Computed values

crystal; space group; system; method; remark; result; lab value
BiGaNiZn; P3m1, trigonal; (11-20) face, d_slab = 6.1 Å; LDA; -; "average nearest-neighbor distance ⟨dNN⟩ 2.418 Å; slab thickness between the outermost nuclei 4.778 Å; shortest interatomic distance d_min 2.313 Å"; -
NbO4Y; P21, monoclinic; (1 0 0) face, d_slab = 15.3 Å; optB86b-vdW; -; electron affinity 4.4 eV; -
ilmenite-type ZnGeO3; R-3; (11-20) surface, 10.1 Å film; PET-MAD-S 1.6 (machine-learned potential); -; surface energy σ 1.4 J m-2; -
α-SSn; Pnma, orthorhombic; (0 1 0) face, d_slab = 6.0 Å; PBE; -; ionization energy 5.1 eV; SSn (Pnma): ionisation energy = 4.71 eV (single crystal, 300 K, XPS)
CrNb3S6; P6322; neutral Nb vacancy (site 1 of 2), 40-atom cell, from the pure elements; PBEsol; -; defect formation enthalpy ΔHf 4.4 eV; -
InSc2; P63/mmc, hexagonal; (10-10) face, d_slab = 8.6 Å; PBEsol; -; workfunction 3.8 eV; -
BiGeSbTe4; R3m, rhombohedral; two-dimensional crystal, 1 ML; rVV10; doubtful; ionization energy 4.7 eV; -
NaBiS2; R-3m; (11-20) surface, 16.3 Å film; HSE06@PBE; -; ionization energy 5.3 eV; -
LuRbS2; R-3m, rhombohedral; Rb_i^0, vs. pure elements, 28 atoms/cell; PBEsol; doubtful: it includes the strain energy of another functional's geometry; defect formation enthalpy ΔHf 2.8 eV; -
NbRu5Ti4; P4/m, tetragonal; (1 0 1) face, d_slab = 8.4 Å; PBEsol; -; workfunction 3.8 eV; -
CaMgO4; P21/c, monoclinic; (0 0 1) face, d_slab = 7.7 Å; HSE06@PBE; -; theoretical direct gap Eg,dir 4.997 eV; -
C3NbTa2; P-3m1, trigonal; (10-10) face, d_slab = 5.5 Å; PBE; -; density of states N(E) averaged over approximately EF ± 0.2 eV 0.362 states/eV per atom; -
Se8Sn3Ti; P-3m1, trigonal; V_Se^0 (site 1 of 4), cell size N_atoms = 36; PBE+D3(BJ); -; "mean radial displacement of the defect's first coordination shell (positive outward) 0.030 Å; displacement d_max of the most displaced host atom 0.618 Å"; -
GeSi3; P3m1, trigonal; Al_Ge, -1.5% biaxial strain in the (0001) plane, 1/9 doping; PW91; doubtful: it includes the strain energy of another functional's geometry; substitutional energy 0.5 eV; -
hexagonal antiperovskite Ba3BiN; -; (10-10) face, d_slab = 20.2 Å; PET-MAD-S 1.6 (machine-learned potential); -; surface energy σ 0.4 J m-2; -
N8Nb4Ta3V; Cm, monoclinic; v_Nb^0 (site 3 of 4), vs. pure elements, 32 atoms/cell; SevenNet-0 (machine-learned potential); -; defect formation enthalpy ΔHf 1.8 eV; -
CaZnF4; Cmmm; (010) surface, 14.1 Å film; vdW-DF-cx; -; surface energy σ 0.6 J m-2; -
NbSiC2; P63mc; neutral Nb vacancy, 32-atom cell, from the pure elements; PET-MAD-S 1.6 (machine-learned potential); -; defect formation enthalpy ΔHf 4.4 eV; -
Al2As3Ga; C2/m, monoclinic; -; PBE; -; density of states N(E) averaged over approximately EF ± 0.4 eV 0.438 states/eV per atom; -
α-cristobalite GeO2; P41212; (001) surface, 9.0 Å film; LAK; -; ionization energy 8.4 eV; -
PtCu2; I4/mmm; (001) surface, 9.8 Å film; PBEsol; -; surface energy σ 1.9 J m-2; -
AlGaPSb; Cm, monoclinic; V_Sb^0, -1.5% biaxial strain in the (10-10) plane of the ordered structure, 36-atom supercell; r2SCAN; -; theoretical HOMO-LUMO gap 0.000 eV; -
BrCs2I5Sn; I4mm, tetragonal; -; r2SCAN+rVV10; -; "theoretical maximum gap around the Fermi energy 2.300 eV; theoretical HOMO-LUMO gap 0.528 eV"; BrCs2I5Sn (alloy, Fm-3m): optical gap = 1.38 eV (film, UV-vis-NIR absorption edge)
NiPtSi2; Pmn21, orthorhombic; In_Si (site 2 of 2), with 12.5% indium; PBEsol; -; density of states N(E) averaged over approximately EF ± 0.4 eV 0.267 states/eV per atom; -